Mn3Co2RhAs3 [Amm2] was studied in r²SCAN, where its magnetic moment equals 1.08 μB/atom. Within r²SCAN+U, CuTi2O5 [C2/c] is found to have an electrons per atom (filled shells, Cu 3d) of 9.2, a band centre from the valence band top (filled shells, Cu 3d) of -3.31 eV, an electrons per atom (filled shells, Ti 3d) of 1.9, a band centre from the valence band top (filled shells, Ti 3d) of -3.62 eV, an electrons per atom (filled shells, O 2p) of 5.0 and a band centre from the valence band top (filled shells, O 2p) of -2.92 eV. When C6H8Cu2I2N2 (P-1) is measured, the volume is 13.30 Å³/atom (298 K, diffraction). Within r²SCAN+rVV10, C6H8Cu2I2N2 [P-1] is found to have a volume of 12.4 Å³/atom. Within r²SCAN, the 121Sb Mössbauer spectrum of ZrTi2Sb [Cmcm] is found to have an isomer shift against InSb (Sb) of 2.35 mm/s, a quadrupole coupling (Sb) of -0.64 mm/s, a field gradient Vzz (Sb) of 1.45 ×10²¹ V/m² and a field gradient's asymmetry (Sb) of 0.03. Within r²SCAN, La4AuO7 [C2/m] is found to have a daylight through a 10 nm film of 94 %, a width of hyperbolic range of 1.36 eV and a mean interband ε2 from 800 to 2500 nm of 0.00. TiPdIn [P63/mmc] was studied in r²SCAN, where its magnetic moment equals 0.00 μB/atom. Rb2PdIBr3 [Amm2] was studied in r²SCAN+rVV10, where its nearest neighbours (Pd–Br) equals 2.46 Å, its nearest neighbours (Pd–I) equals 2.61 Å and its nearest neighbours (Rb–Br) equals 3.46 Å. Within r²SCAN, MnCoAl2 [P4/mmm] is found to have a wavelength (dip in reflectance) of 690 nm and a reflectance (dip in reflectance) of 47 %. Within r²SCAN, MoRh5Pt6 [Immm] is found to have a plasma frequency of 4.48 eV, a rms Fermi velocity of 3.10 ×10⁵ m/s, a resistivity times mean free path of 8.45 ×10⁻¹⁶ Ω m², a lowest plasma frequency of 4.19 eV, a highest plasma frequency of 4.96 eV and a resistivity times mean free path along best axis of 7.05 ×10⁻¹⁶ Ω m². K2SmHoTe4 [P2/m] was studied in r²SCAN+rVV10 (remark: 4f levels left out), where its energy above hull equals 2 meV/atom, its density equals 5.32 g/cm³ and its formation energy with spin-orbit coupling equals -1.644 eV/atom. LaRh3Cu2 [P6/mmm] was studied in r²SCAN, where its reflectance (450 nm) equals 57 %, its reflectance (550 nm) equals 63 %, its reflectance (633 nm) equals 66 % and its reflectance (650 nm) equals 66 %. VMo4 [C2/m] was studied in r²SCAN, where its shear modulus equals 114 GPa, its Young's modulus equals 298 GPa, its Poisson ratio equals 0.31, its density equals 9.53 g/cm³, its hydrostatic bulk modulus equals 259 GPa and its universal anisotropy index equals 0.36. CsK3Bi2O5 [Cm] was studied in r²SCAN, where its formation energy equals -1.46 eV/atom. ScZr2Ni2 [C2/m] was studied in r²SCAN, where its field gradient Vzz (Sc) equals -2.51 ×10²¹ V/m², its field gradient's asymmetry (Sc) equals 0.39, its quadrupole coupling size (Sc) equals 13.4 MHz and its highest NQR line (Sc) equals 2.82 MHz. Sc8RhSn2 [Immm] was studied in r²SCAN, where its elastic constant (C44) equals 36.0 GPa, its elastic constant (C55) equals 45.6 GPa and its elastic constant (C66) equals 37.3 GPa. Ca2Cu4Ga5 [Immm] was studied in r²SCAN, where its colour CIELAB (L*) equals 81, its colour CIELAB (a*) equals 1, its colour CIELAB (b*) equals 1 and its colour CIELAB (C*) equals 1. MgRuPtSn [Pmmm] was studied in r²SCAN, where its plasma frequency equals 4.14 eV, its rms Fermi velocity equals 5.80 ×10⁵ m/s, its resistivity times mean free path equals 18.6 ×10⁻¹⁶ Ω m², its lowest plasma frequency equals 3.77 eV, its highest plasma frequency equals 4.69 eV and its resistivity times mean free path along best axis equals 15.2 ×10⁻¹⁶ Ω m². BaCoGa [P4/nmm] was studied in r²SCAN+rVV10, where its unscreened plasma energy of free electrons equals 2.02 eV, its least unscreened plasma energy over polarisations equals 1.54 eV, its lowest plasmon equals 10.12 eV, its plasmonic quality −ε1/ε2 at 633 nm equals 0.02, its sunlight absorbed by an opaque piece equals 53 % and its daylight through a 10 nm film equals 39 %. D019 Mn3Sn was studied in r²SCAN, where its states at the Fermi level equals 0.73 per eV per atom. Cu3Au-type VPt3 was studied in r²SCAN, where its field gradient Vzz (V) equals 0.00 ×10²¹ V/m². Au3Bi2Sb [Cmcm] was studied in r²SCAN+rVV10, where its plasma frequency equals 6.69 eV, its rms Fermi velocity equals 10.2 ×10⁵ m/s, its resistivity times mean free path equals 11.9 ×10⁻¹⁶ Ω m², its lowest plasma frequency equals 6.44 eV, its highest plasma frequency equals 6.82 eV and its resistivity times mean free path along best axis equals 11.4 ×10⁻¹⁶ Ω m². Cs3U2Ge2O11 [P21/c] was studied in r²SCAN+U, where its other spins edge below the valence band top equals 1.13 eV and its other spins edge above the conduction band bottom equals 0.01 eV. AmNbO4 [P2/c] was studied in r²SCAN, where its volume equals 13.0 Å³/atom. Ir2TaSi [Cmcm] was studied in r²SCAN, where its absorption of a small sphere in water (400 to 700 nm) equals 8.9 μm²/μm³ and its absorption of a small sphere in water (700 to 1350 nm) equals 3.5 μm²/μm³.